Computed values

Ta6WMo in Fmmm by DFT (PBEsol) => average volume per atom 17.0 Å³/atom
chalcopyrite CdSnAs2 in I-42d, +3% biaxial strain in the (001) plane by DFT (r2SCAN) => E_strain 9.973 meV atom⁻¹, direction-averaged in-plane stress σ_ip (positive for tension) 1.878 GPa
alpha-quartz SiO2 in P3221, +2.4% shear strain between [11-20] and [0001] by hybrid DFT (HSE06) => calculated E_g (direct) 8.005 eV, median of the optical transition energies 15.88 eV, E_strain 1.245 meV atom⁻¹, shearing stress (τ) 1.293 GPa [experimental value: unstrained SiO2 (P42/mnm): optical gap 8.75 eV (single crystal, 290 K, optical absorption threshold)]
famatinite-type Cu3SbSe4, +1% [001] uniaxial strain by DFT (r2SCAN) => electronic density of states near the Fermi level (within about 0.2 eV) 0.258 states/eV per atom, E_strain 0.281 meV atom⁻¹, applied uniaxial stress (σ > 0 for tension) 0.420 GPa
post-perovskite Al2O3, at p = 6 GPa by PET-MAD-S 1.6 (machine-learned potential) => average volume per atom 8.0 Å³/atom [experimental value: Al2O3 (R-3c) at ambient pressure: volume 8.47 Å³/atom (diffraction)]
CsKNa2Hg4P4 in I4mm by DFT (LDA) (remark: doubtful: it includes the strain energy of another functional's geometry) => ΔE_f -0.14 eV atom⁻¹
Nb4Cu3 in I4/mmm by DFT (PBEsol) => electronic density of states near the Fermi level (within about 0.2 eV) 0.909 states/eV per atom
MnZn in P4/mmm, spin spiral, turn angle 120° by DFT (PBEsol) => electronic density of states near the Fermi level (within about 0.4 eV) 0.944 states/eV per atom, largest atomic spin magnetic moment 2.815 Bohr magnetons, relative total energy (ferromagnetic start = 0) 109.1 meV per Mn atom [experimental value: Mn0.50Zn0.50 (alloy, β1, CsCl type, Pm-3m): ordered moment 3.4 μB (for Mn, canted, total Mn moment, neutron diffraction)]